Calculated properties

1. gamma-titanium aluminide [P4/mmm, #123]: r²SCAN formation energy from the elements -0.45 eV per atom [measured: formation enthalpy = -72.7 kJ/mol]
2. P63/mmc Mg(0001) on P212121 BaSiO3(001): r2SCAN+rVV10 (remark: this method failed a lab check: work of separation) separation work 0.670 J/m2
3. LaGaO3/LaAl0.75Y0.25O3 on NdGaO3(001): a dielectric-dependent hybrid + spin-orbit coupling (remark: this method failed a lab check: barrier for electrons) conduction band discontinuity ΔE_c (positive if higher in LaAl₀.₇₅Y₀.₂₅O₃) 0.423 eV
4. cubic GaAs (110)/cubic GaP (110) junction: r2SCAN+rVV10 with HSE06 band edges valence band discontinuity ΔE_v (positive if higher in GaAs) 0.605 eV, conduction band discontinuity ΔE_c (positive if higher in GaAs) -0.302 eV